DFT results

Task: estimate the HSE06@PBE result for a sheet of InGaSe2 in P3m1 (3 layers) (remark: doubtful).
Answer: ionization potential (IP) 5.73 eV

Q: What does HSE give for Ba6RhPd2Au in R3 (remark: doubtful: the cells may differ in a second way, such as a distortion that only some of them made, so their differences needn't come from the stated change)?
A: The average DOS within approximately ±0.4 eV of the Fermi level is 0.522 states/eV per atom.

Task: estimate the r2SCAN+SOC result for bismuth on the tungsten site (BiW) in hP12-tungsten diboride (1 in 16) (remark: doubtful: it includes the strain energy of another functional's geometry).
Answer: ΔE_sub 8.05 eV

Q: What does r²SCAN give for a neutral phosphorus monovacancy (VP) in ScPd7P2 in I4/mmm (30-atom cell)?
A: The average DOS within approximately ±0.4 eV of the Fermi level is 0.333 states/eV per atom.

When undoped CuGaO2 (R-3m) is measured, the band gap is 2.55 eV (powder, optical absorption).
Task: estimate the HSE result for zirconium on the copper site (ZrCu) in delafossite copper gallium oxide (14.3% Zr).
Answer: calculated largest gap near EF 0.975 eV, calculated E_LUMO − E_HOMO 0.201 eV and cell spin magnetic moment 3 μ_B

Task: estimate the GGA-PBEsol result for RbSmSe2 in R-3m.
Answer: average DOS within approximately ±0.2 eV of the Fermi level 2.285 states/eV per atom, average Fermi velocity 0.508 10⁵ m/s, spin polarization around the Fermi energy 99.99 % and largest on-site spin moment 5.315 μ_B

Task: estimate the vdW-DF3-opt1 result for zirconium on the calcium site (ZrCa) in Ca2Pd3Zn in R-3m (1 in 8) (remark: doubtful: it includes the strain energy of another functional's geometry).
Answer: ΔE_sub 1.06 eV

Task: estimate the mBEEF result for barium on the strontium site (BaSr) (5-fold site) in Sr3Sn2O7 in Cmcm (1 in 12).
Answer: calculated largest gap near EF 3.029 eV and calculated E_LUMO − E_HOMO 3.029 eV

Task: estimate the HISS result for the (100) surface plane of HfV2P in Cmcm (6.7 Å film).
Answer: calculated band gap 0.00 eV

Task: estimate the PET-MAD-S 1.6 (machine-learned potential) result for a neutral indium monovacancy (VIn) in InGa2AlSb4 in I-4 (32-atom cell, from the pure elements).
Answer: E_form 2.55 eV

Task: estimate the r²SCAN result for gallium on the cadmium site (GaCd) in Cd2ZnO3 in Imm2 (1 in 10).
Answer: lattice parameter a 3.424 Å, lattice parameter b 10.36 Å, lattice parameter c 4.842 Å, average bond length at the dopant site (4 nearest neighbors) 1.875 Å and change in cell volume per atom -2.047 %

Task: estimate the r²SCAN result for the (100) surface plane of K2MgGeS4 in I-42m (11.4 Å film).
Answer: ionization potential (IP) 6.33 eV